Simulation summary

When ferroelectric tin thiohypodiphosphate is calculated with DFT (r2SCAN), the volume is 24.7 Å³/atom. As measured, it has a volume of 22.86 Å³/atom (diffraction).
We ran r²SCAN+rVV10 on SrCuInTe3 (space group P21/m) (at 300 K) and found that its 3rd-order/2nd-order force ratio in percent for thermal displacements with classical statistics is 26, its four-phonon share of heat-carrying phonon scattering in per cent is 9 and its percentage of κ_lat carried by phonon coherences is 18.